Computed values

When rock salt barium monotelluride (Fm3̄m) (+1.5% axial strain in the [001] direction) is calculated with PBE+D3(BJ), the mean atomic volume is 43.0 Å³ per atom. Experiment gives unstrained BaTe (Fm-3m) a volume of 42.62 Å³/atom (diffraction).

When ZnO (zinc monoxide) (+0.75% axial strain in the [0001] direction) is calculated with Tersoff (force field), the mean atomic volume is 11.8 Å³ per atom. In the lab, unstrained ZnO (P63mc) shows a volume of 11.90 Å³/atom (293 K, diffraction).